| Compound | Symmetry | System | Method | Remark | Result | measured |
|---|---|---|---|---|---|---|
| yttrium monoaluminate perovskite | - | (100) slab, 5.3 Å slab | MACE-MPA-0 (machine-learned potential) | - | specific surface energy 1.21 J/m² | - |
| Na-Li-Bi compound Na₃Li₃Bi₂ | P6̄m2, no. 187 | Zn(Li) defect (9-fold site), Zn doping level: 11.1% | DFT (PBE) | - | unit-cell edge length a 5.227 Å; cell length c 9.255 Å; doped-site bond distance d_avg, averaged over the 9 nearest neighbours 2.961 Å; relative change in mean atomic volume 1.925 % | - |
| Cu2InAlO4 | P-3m1 | (10-10) surface, 10.6 Å film | DFT (PBEsol) | - | average nearest-neighbor distance 1.880 Å; geometric slab thickness excluding atomic radii 10.42 Å; min. internuclear distance 1.827 Å | - |
| Al1 As2 Ga2 In1 Sb2 | Pm, no. 6 | - | revPBE+D3(BJ) | - | formation energy -0.10 eV per atom | - |
| Ag-Pt-Au compound AgPt₃Au₂ | C2, no. 5 | (100) slab, 4.6 Å slab | DFT (PBEsol) | - | specific surface energy 1.34 J/m² | - |
| Ge1 O3 S1 Si1 | P1, no. 1 | - | MACE-MPA-0 (machine-learned potential) | - | formation energy -1.86 eV per atom | - |
| MgCO₃ (magnesium carbonate) | Pnma, no. 62 | (110) slab, 4.7 Å slab | revTPSS | - | theoretical min. direct gap 4.369 eV | - |
| WMoSi4 | C2/m | (100) surface, 15.6 Å film | DFT-LDA | - | average nearest-neighbor distance 2.544 Å; geometric slab thickness excluding atomic radii 14.06 Å; min. internuclear distance 2.491 Å | - |
| PtAu | P-6m2 | (11-20) surface, 9.7 Å film | DFT (PBE) | doubtful | electronic density of states near the Fermi level (within about 0.2 eV) 0.654 states/eV per atom | - |
| YTaO₄ (yttrium orthotantalate) | I4̄m2, no. 119 | - | HSE06 hybrid DFT | - | theoretical min. direct gap 4.439 eV | YTaO4 (C2/c): band gap = 5.0 eV (transmittance) |
| O6 Se2 Si1 | P2₁/c, no. 14 | (010) slab, 6.5 Å slab | DFT (PBEsol) | doubtful: it includes the strain energy of another functional's geometry | specific surface energy 1.11 J/m² | - |
| Hf-Nb compound Hf₂Nb₃ | Fmmm, no. 69 | (010) slab, 7.4 Å slab | DFT (PBEsol) | - | vacuum work function 4.04 eV | - |
| InAlP₂ (indium aluminum phosphide) | I4̄m2, no. 119 | Fe(Al) defect, substituted fraction x = 1/8 | DFT (PBE) | doubtful: the moment doesn't fit the electron count, so bands are partly filled on this k-mesh | total spin moment m_s of the cell 4.539 μ_B; largest atomic spin magnetic moment 3.175 μ_B | - |
| InGa₂AuSb₄ (indium gallium gold antimonide) | Pm, no. 6 | - | DFT (PBE) | - | unit-cell edge length a 7.585 Å; unit cell dimension b 4.460 Å; cell length c 7.831 Å; mass per unit volume 6.187 g/cc; average nearest-neighbor distance 2.712 Å; avg. distance from Au to its 4 NNs 2.699 Å | - |
| anti-rutile dititanium nitride | - | V(N)[0] defect, 24-atom simulation cell | DFT (PBEsol) | - | electronic density of states near the Fermi level (within about 0.4 eV) 0.616 states/eV per atom | - |
| Sc₃InAlN₅ (scandium indium aluminum nitride) | I4mm, no. 107 | (110) slab, 6.6 Å slab | DFT-LDA | - | specific surface energy 1.23 J/m² | - |
| LaSi2TaO8 | I-4m2 | (100) surface, 10.3 Å film | DFT (PBEsol) | - | electron affinity 3.90 eV | - |
| C1 Hf1 N1 Zr1 | R3m, no. 160 | Hᵢ[0] defect, 28-atom simulation cell | DFT (PBE) | - | electronic density of states near the Fermi level (within about 0.4 eV) 0.230 states/eV per atom | - |
| CoNi₂Si₆ (cobalt nickel silicide) | Immm, no. 71 | - | DFT-LDA | doubtful: it includes the strain energy of another functional's geometry | formation energy -0.55 eV per atom | - |
| WN (tungsten mononitride) | P6₃mc, no. 186 | (101̄0) slab, 10.1 Å slab | DFT (PBE) | - | electronic density of states near the Fermi level (within about 0.4 eV) 0.619 states/eV per atom | - |
| ScMn2S3 | Immm | - | DFT-LDA | - | electronic density of states near the Fermi level (within about 0.4 eV) 0.479 states/eV per atom; spin polarization around the Fermi energy -37.48 %; largest atomic spin magnetic moment 4.117 μ_B | - |
| trirutile magnesium ditantalate | - | (001) slab, 13.8 Å slab | DFT (PBEsol) | - | IP 7.43 eV | - |
| NbMo2 | P-3m1 | neutral Mo-on-Nb antisite, 27-atom cell, Mo-rich | SevenNet-0 (machine-learned potential) | - | E_form -0.07 eV | - |
| S3 Sc4 Se3 | - | V(S)[0] defect (3-fold site) in a sheet, 20-atom simulation cell | r2SCAN meta-GGA | doubtful | total spin moment m_s of the cell 0.331 μ_B; largest atomic spin magnetic moment 0.055 μ_B | - |